Computed values

Crystal & Symmetry & Case & Theory & Remark & Result & lab value \\
\hline
GaAl4As5 & Imm2 & (100) surface, 8.1 Å film & HSE06@PBE & doubtful: the k-points may have missed a band edge, or a crossing of bands & calculated band gap 1.84 eV & - \\
δ-WN & P-6m2 & (11-20) surface, 8.5 Å film & DFT-PBEsol & - & density of states within about 0.2 eV of the Fermi level 0.530 states/eV per atom & - \\
ordered AlP0.75As0.25 & Amm2 & - & r2SCAN+rVV10 & - & calculated widest gap near the Fermi level 1.571 eV; calculated gap between filled and empty levels 1.571 eV & - \\
B2 CoFe & - & Ru-on-Co substitution, 12.5% Ru & DFT-PBE & - & lattice constant a 2.864 Å; mean distance from the doped site to its 8 nearest neighbours 2.515 Å; change in volume per atom 2.365 % & - \\
orthorhombic Ta3N5 & - & (0 0 1) surface, 10.2 Å film & DFT-PBEsol & - & ionization energy 4.77 eV & Ta3N5 (orthorhombic, Cmcm): ionisation energy = 6.2 eV (nanostructure, UPS) \\
CuAlSiSe4 & C2 & Mg-on-Cu substitution, 1 in 6 & DFT-PBE & doubtful & density of states within about 0.4 eV of the Fermi level 0.263 states/eV per atom & - \\
ordered GeSe0.5S0.5 & - & freestanding sheet & DFT-PBE & - & ionization energy 4.20 eV & - \\
HfTa2C3 & P2/m & neutral missing C atom (site 3 of 4), 24-atom cell, from the pure elements & LAK & doubtful: it includes the strain energy of another functional's geometry & formation energy 1.14 eV & - \\
Rh2CdSn & Fm-3m & - & DFT-PBEsol & - & lattice constant a 6.366 Å; density 11.25 g/cm³; mean distance to the nearest neighbour 2.757 Å; shortest distance between two atoms 2.757 Å & - \\
CdZn2O3 & P63mc & neutral missing Zn atom (site 1 of 2), 48-atom cell & DFT-PBEsol & doubtful: the moment doesn't fit the electron count, so bands are partly filled on this k-mesh & net spin moment of the cell 1.536 μB; largest spin moment on one atom 0.261 μB & - \\
AlB4N3P2 & Cm & - & DFT-PBEsol & - & density of states within about 0.4 eV of the Fermi level 0.132 states/eV per atom & - \\
LiInTe2 & P3m1 & - & DFT-HSE06 & - & calculated smallest direct gap 0.597 eV & LiInTe2 (tetragonal, I-42d): band gap = 1.5 eV (direct) \\
SnGe2Si5 & P3m1 & Al substituting for Ge (next to 1 Ge and 3 Si), 1 in 8 & DFT-r2SCAN & - & density of states within about 0.4 eV of the Fermi level 0.082 states/eV per atom & - \\
GeSi11 & Pmm2 & - & HSEsol & - & calculated widest gap near the Fermi level 1.090 eV; calculated gap between filled and empty levels 1.090 eV & - \\
ScCuSi & - & thin film exposing the (10-10) face, about 11 Å thick (on the ordered crystal's own axes) & r2SCAN+D3(BJ) & - & work function 3.13 eV & - \\
ordered W0.875Mo0.125 & C2/m & neutral H in an interstitial position, 32-atom cell, Mo-rich & DFT-PBEsol & - & formation energy 0.68 eV & - \\
TaNbWS6 & Cm & - & DFT (LDA) & doubtful: the average over energy may be far from the value at the Fermi level itself, and can even change the other way & density of states within about 0.4 eV of the Fermi level 0.392 states/eV per atom & - \\
CSi3 & Cm & - & DFT-r2SCAN & - & mean distance from C to its 4 nearest neighbours 1.939 Å & - \\
InScS3 & P63/mmc & (10-10) surface, 3.6 Å film & rev-vdW-DF2 & doubtful: it includes the strain energy of another functional's geometry & surface energy 0.53 J/m² & - \\
Cs2NbSbO6 & Fm-3m & - & DFT-r2SCAN & - & volume 14.0 Å³ per atom & - \\
LaNbO4 & I41/a & (001) surface, 5.7 Å film & PBE0@PBE & - & calculated smallest direct gap 6.977 eV & bulk LaNbO4 (monoclinic fergusonite, C2/c): band gap = 4.35 eV (powder, UV-vis diffuse reflectance) \\
ordered Ag3CrO4Br0.5Cl0.5 & P4mm & - & PET-MAD-S 1.6 (machine-learned potential) & - & bulk modulus 60 GPa & - \\
Pt2GeSi & Pmc21 & - & DFT-PBEsol & - & volume 15.6 Å³ per atom & - \\
Ba2ZrS4 & I4/mmm & (1 0 0) surface, 7.4 Å film & DFT-PBEsol & - & electron affinity 3.43 eV & - \\
Hf2Ta3NbC6 & Pm & neutral Hf vacancy (site 2 of 2), 24-atom cell & DFT-r2SCAN & - & mean outward shift of the defect site's first shell of neighbours 0.067 Å; largest shift of a host atom 0.102 Å & - \\
NiCuAl & P3m1 & - & PET-OMat-S (machine-learned potential) & - & volume 12.4 Å³ per atom & - \\
Ga6P3Sb2As & C2 & (1 0 0) surface, 12.3 Å film & PET-OMat-S+D3(BJ) (machine-learned potential) & - & surface energy 0.73 J/m² & - \\
BaWO4 & C2/c & Cl-on-O substitution, 1 in 16 & DFT-PBEsol & doubtful: it relaxed to a cell whose proportions differ from the given one's by over 8% & substitution energy 3.17 eV & - \\
NiZn & - & (110) film, about 12 Å thick, with Ag for the outermost Zn & DFT-r2SCAN & - & work function 4.66 eV & - \\
ordered Al0.5Ga0.5Cl3 & - & Pb-on-Ga substitution in a sheet, 1 in 4 & DFT-r2SCAN & - & electron affinity 6.64 eV & - \\
BiSb3Se3Te3 & - & neutral Se-on-Sb antisite defect (next to 1 Se and 5 Te) in a sheet, 20-atom cell, from the pure elements & DFT-PBEsol & - & formation energy 1.16 eV & - \\
Cs2CdPbF6 & Fm-3m & neutral Cd vacancy, 40-atom cell, from the pure elements & DFT-r2SCAN & doubtful: it includes the strain energy of another functional's geometry & formation energy 5.69 eV & - \\